Computed values

* WTa2Ge2 (P4/mbm, No. 127): optB88-vdW formation energy 0.0 eV per atom
* Sn4VS10 (P-3m1, No. 164), in the unit cell of VSn4Se10: r²SCAN+D3(BJ) net magnetic moment 0.1 μB per atom
* tetradymite (Bi2Te2S) (R-3m, No. 166), +2.25% shear, axes [1-100] and [0001]: SevenNet-l3i5+D3(BJ) (machine-learned potential) energy relative to the unstrained cell 1.112 meV/atom, shear stress 0.510 GPa
* Zn2Cd3MgS6 (P3m1, No. 156): DFT-PBEsol volume 23 Å³ per atom
* Cd2CoC10N4O8H14Cl4 (P-1): DFT-PBEsol (remark: doubtful) shear modulus (Hill average) 8.50 GPa, Young's modulus (Hill average) 22.04 GPa, Poisson's ratio (Hill average) 0.296, longitudinal speed of sound in a polycrystal 3.505 km/s, transverse speed of sound in a polycrystal 1.888 km/s, elastic Debye temperature 273.8 K
* Ga2K2As3 (P21/c, No. 14), +2.25% uniaxial strain parallel to [100]: hybrid DFT (HSE06) lattice constant a 14.16 Å, lattice constant b 6.760 Å, lattice constant c 15.71 Å, density 3.909 g/cm³, mean distance to the nearest neighbour 2.708 Å, shortest distance from K to its first shell of neighbours 3.198 Å [measured: Ga2K2As3 (P21/c): a = 13.782, b = 6.739, c = 15.644 Å (diffraction structure determination, on the paper's own axes)]
* SnLi2O3 (Cmc21, No. 36): MACE-MPA-0 (machine-learned potential) bulk modulus 54 GPa
* Sn2Pb3Se5 (I4/mmm, No. 139): hybrid DFT (HSE06) calculated band gap 0.2 eV
* La2NiCdO6 (R-3): DFT (r2SCAN) calculated smallest direct gap 1.645 eV
* Cu3Al2Ni (Pmmm, No. 47): hybrid DFT (HSE06) density of states within about 0.2 eV of the Fermi level 0.229 states/eV per atom
* KSbSeTe (R3m, No. 160): B3PW91 calculated band gap 1.7 eV
* Pt2Co3 (P-3m1, No. 164), (0001) in-plane biaxial strain of +1.5%: MACE-MPA-0 (machine-learned potential) energy relative to the unstrained cell 7.535 meV/atom, mean in-plane stress, positive in tension 5.841 GPa
* Ni2Fe2Co3Mn (P-4m2, No. 115), in the unit cell of MnCo3Pt2Ni2: HSE12s net magnetic moment 2.3 μB per atom
* Al2Ga3N3As2 (C2), +3% biaxial strain in the (001) plane: DFT (r2SCAN) energy relative to the unstrained cell 18.47 meV/atom, mean in-plane stress, positive in tension 6.545 GPa
* Bi4Se3Te3 (R3m, No. 160), in the unit cell of Bi4S3Te3: r²SCAN+D3(BJ) mean distance to the nearest neighbour 2.987 Å, mean distance from the Se site to its first shell of neighbours 3.016 Å
* CoGe2F6 (P-1): hybrid DFT (HSE06) calculated band gap 4.9 eV